With GGA-PBEsol, we obtain for TiFeRhGe (F-43m) a density of states within about 0.2 eV of the Fermi energy of 0.553 states/eV per atom, an average Fermi velocity of 2.088 10⁵ m/s, a spin polarization near the Fermi level of 96.95 %, a Voigt–Reuss–Hill shear modulus of 29.39 GPa, a Hill Young's modulus EH of 84.38 GPa and a single-crystal elastic constant C11 of 220.6 GPa.
With r²SCAN, we obtain for OsNiF6 (R-3) a calculated density of 6.163 g/cm³, an a-axis lattice constant of 4.960 Å and a c-axis length of 13.77 Å.
With PET-OMat-S (machine-learned potential), we obtain for LiVRuSi (F-43m) a B0 of 170 GPa.
With PBEsol+D3(BJ), we obtain for Ag2ZnSnS4 (Aem2) (remark: doubtful: it includes the strain energy of another functional's geometry) a ΔE relative to the I-42m configuration of -3.576 meV/atom.
Calculations on SrAu4Bi4 (I4/m) with r²SCAN yield a mean atomic volume of 27.6 Å^3/atom.
Calculations on Ni4Ru3Al (Pmmm) with GGA-PBEsol yield a formation energy of -0.07 eV per atom.
Calculations on Mg2Hg3ZnS6 (P3m1) (at 0.5 GPa) with HSE yield an a-axis lattice constant of 4.063 Å, a c-axis length of 19.88 Å, a calculated density of 5.304 g/cm³, a ⟨dNN⟩ of 2.461 Å, a minimum first-shell coordination distance d_min of Hg of 2.533 Å and a longest Hg–neighbour distance in the first coordination sphere of 2.547 Å.
With PBEsol+DMFT, we obtain for Hf2ZrMo3N6 (P-62m) a maximum dynamically screened moment of a d shell in the paramagnetic state of 0.052 μB, a max. instantaneous d moment of 1.669 μB and an effective mass enhancement of 1.056.
Calculations on YGeTaO6 (P312) (-3% biaxial strain parallel to (0001)) with mBJ yield a me* of 1.29 mₑ.
Calculations on CaRhSe3 (Cmcm) with GGA-PBEsol yield a theoretical electronic band gap of 0.00 eV.
Calculations on Sr3As2 (P-3m1) with HSE (remark: doubtful: it includes the strain energy of another functional's geometry) yield a formation energy of -1.23 eV per atom. Experimentally, Sr3As2 (phase not stated) has a formation enthalpy of -147.3 kcal/mol (298 K).
Calculations on VPt4Si5 (P3m1) (+0.8% biaxial strain parallel to (0001)) with HSE yield a theoretical electronic band gap of 0.00 eV.
Calculations on Zr3Ni4Ge4 (Immm) (+1.2% biaxial strain parallel to (001)) with r²SCAN yield a longest Ge–neighbour distance in the first coordination sphere of 2.889 Å and an ε⊥ (normal to the (001) plane) of -0.712 %.
With HSE, we obtain for Sc4N2Te3 (Pnma) ([100] axis strained by +3%, remaining dimensions unchanged) a theoretical direct gap Eg,dir of 1.704 eV, a strain-induced change in total energy of 6.934 meV/atom and a uniaxial stress (tension positive) of 3.154 GPa.
Calculations on K2Cd (P6/mmm) with MACE-MPA-0 (machine-learned potential) yield a formation energy of 0.07 eV per atom.
Calculations on Sr3PbCu2O6 (P1) (Cm order) with HSE12s (remark: doubtful: this method may have relaxed the cell to another structure than the given one) yield a theoretical electronic band gap of 1.27 eV.
Calculations on C5H4N2O3S2 (P-1) (-2.4% biaxial strain in the (001) plane) with rVV10 (remark: doubtful) yield a hole effective mass mh* harmonically averaged over directions of 1.764 mₑ.
Calculations on CuPt-ordered Ga2PAs (R3m) (at 2 GPa) with DFT-LDA (remark: without LO-TO splitting) yield a maximum zone-center phonon frequency (no LO-TO splitting) of 372 cm^-1.
With MACE-MPA-0 (machine-learned potential), we obtain for TaGe (F-43m) a relative energy E_rel (reference: P213 structure) of 1328 meV/atom.
Calculations on InNaO (Pmmm) (2.5 GPa) with DFT-LDA yield a density of states within about 0.4 eV of the Fermi energy of 0.229 states/eV per atom.
Calculations on In5GaAs2Sb4 (Pm) with HSE yield a theoretical electronic band gap of 0.00 eV.
Calculations on CsKNa2Hg4P4 (I4mm) with PET-OMAD-S (machine-learned potential) yield a min. optical phonon freq. at Γ (imag. as negative) of -27.99 cm^-1.
Calculations on MoTa2Nb4 (C2/m) (at 6 GPa) with r²SCAN yield a density of states within about 0.2 eV of the Fermi energy of 1.062 states/eV per atom.
Calculations on PuAl3 (Pm-3m) with vdW-DF-cx+SOC yield a net magnetization of 0.00 μB/atom.
Calculations on ZnSbP (P3m1) with r²SCAN yield an a-axis lattice constant of 3.740 Å, a c-axis length of 4.960 Å, a calculated density of 6.028 g/cm³ and a ⟨dNN⟩ of 2.595 Å.
With HSE, we obtain for Cs2GeCl5Br (I4mm) a me* of 0.65 mₑ.
Calculations on Zn5CdSnO8 (Immm) with ωB97X yield an absorption edge at α = 10 μm⁻¹ of 8.602 eV, an optical reflectance for 589 nm light of 7.131 %, an index of refraction n for 589 nm light of 1.729, an extinction coefficient k at 589 nm of 0.000, an index of refraction n for 193 nm light of 1.869 and an extinction coefficient k at 193 nm of 0.000.
With HSE06+D3(BJ), we obtain for C22H14N2 (P2_1/c) (1.5 GPa) a mean atomic volume of 8.4 Å^3/atom. In experiments on C22H14N2 (P21/c) at ambient pressure, the volume is 9.59 Å³/atom (293 K, diffraction).
With r²SCAN, we obtain for AuPdSn4 (I-4m2) a mean atomic volume of 23.3 Å^3/atom.
With r²SCAN, we obtain for LaZn2GeC (Cmcm) (+1.6% biaxial strain in the (001) plane) an a-axis lattice constant of 4.013 Å, a lattice constant b of 12.36 Å, a c-axis length of 7.202 Å, a calculated density of 6.589 g/cm³, a ⟨dNN⟩ of 2.255 Å and a minimum first-shell coordination distance d_min of C of 1.974 Å.
With HSE, we obtain for Cd5CrNi2O8 (P4/mmm) (remark: doubtful: it includes the strain energy of another functional's geometry) a formation energy of -1.13 eV per atom.
Calculations on Ca2MgAg4Al3 (P-4m2) with HSE yield a formation energy of -0.22 eV per atom.